First-principles data

Calculations on the (100) surface plane of MnFeB2 in Pmn2_1 (5.9 Å slab) with PBEsol yield a vacuum work function of 4.81 eV.
Calculations on a neutral S-on-Sn antisite in a sheet of SnS2 (36-atom cell) with HSE06 yield an ionization potential of 7.09 eV.
With PBE, we obtain for the (110) surface of Ni2AuBi in Fm-3m (6.7 Å film) a vacuum work function of 4.37 eV.
Calculations on a N substitutional on O (N_{O}) (3-fold site) in ZrO2 (zirconia) in Pnma (x_N = 12.5%) with PBEsol yield a M_tot per cell of 1 μ_B.
With PBE, we obtain for HfZrO4 (HZO) in P2_1 a calculated Eg (direct) of 3.854 eV.
Calculations on the (11-20) surface of BiSb3 in R3m (8.8 Å film) with PBE+D3 yield an electron affinity χ of 3.96 eV.
Calculations on the (001) surface plane of B27 iron monoboride (7.9 Å slab) with LDA yield a calculated VBM–CBM gap of 0.00 eV. Measurements on bulk FeB (Pnma) find a band gap of 0 eV (a metal, no gap).
Calculations on LuSiGeNbO8 in I-4m2 with WC (remark: doubtful: it includes the strain energy of another functional's geometry) yield an E_form of -2.63 eV/atom.
Calculations on a neutral vacant S site (Va_{S}) (next to 1 Mo and 2 Ta) in a sheet of TaWMoS6 (27-atom simulation cell, with respect to the elemental phases) with optB88-vdW yield an E_f of 3.41 eV.
With MACE-MPA-0 (machine-learned potential), we obtain for the (100) surface plane of In4GaTe5 in C2/m (12.4 Å slab) a surface energy γ of 0.23 J/m^2.
Calculations on a two-dimensional structure of CrOBr (chromium oxybromide) with LDA yield a net magnetic moment μ of 1.00 μ_B/atom.
With PBEsol, we obtain for AlB4As5 in R3m a density of states within about 0.2 eV of the Fermi energy of 0.094 states/eV per atom.
With PBE+D3(BJ), we obtain for the (110) surface of AlSb in F-43m (13.1 Å film) (remark: doubtful: it includes the strain energy of another functional's geometry) a surface energy γ of 0.79 J/m^2.
With PBE, we obtain for FeTeS in Pmn2_1 an E_form of -0.27 eV/atom.
Calculations on a neutral N vacancy (site 3 of 4) in AlB3N4 in Pm (32-atom cell) with rev-vdW-DF2 yield a M_tot per cell of 1 μ_B and a largest atomic spin magnetic moment of 0.155 μ_B.
With HSE06@PBE, we obtain for a two-dimensional structure of BN (boron nitride) in P-6m2 (layer count 3) a calculated VBM–CBM gap of 5.74 eV. In experiments on BN (P-6m2), the optical gap is 5.83 eV (film, 1 layer, UV-vis absorption).
Calculations on the (110) surface plane of Al3PN2 in Cmc2_1 (5.0 Å slab) with PBE yield an ionization potential of 5.86 eV.
With r2SCAN, we obtain for the (100) surface plane of KIn2Ga2 in I4/mmm (6.9 Å slab) (remark: doubtful) a density of states within about 0.2 eV of the Fermi energy of 0.436 states/eV per atom.
With PBE, we obtain for the (100) surface plane of GeSi5 in Imm2 (H-terminated 3.9 Å slab) an electron affinity χ of 2.82 eV.
With PBEsol, we obtain for a neutral B vacancy (site 4 of 4) in WRe3B8 in Cm (24-atom cell) a density of states within about 0.4 eV of the Fermi energy of 0.325 states/eV per atom.
Calculations on Sc2AlInO6 in R3 with GW (G0W0 from PBE) yield a calculated VBM–CBM gap of 5.45 eV.
With MACE-MPA-0 (machine-learned potential), we obtain for Zr10SiAsSb6 in P-31m a transverse elastic wave velocity in the polycrystal of 3.108 km/s and an elastic-constant Debye temperature TD of 371.5 K.
Calculations on CuCrS2 (copper chromium disulfide) in R3m with PBE yield an a-axis length of 3.528 Å, a unit-cell edge length c of 18.42 Å, a calculated density of 4.508 g/cm³, an average nearest-neighbor distance of 2.301 Å and a smallest interatomic separation of 2.217 Å. As measured, CuCrS2 (R3m) has a = 3.482, c = 18.686 Å (diffraction).
Calculations on FeCu in P4/mmm with PBEsol yield a V/N of 11.3 Å³ per atom.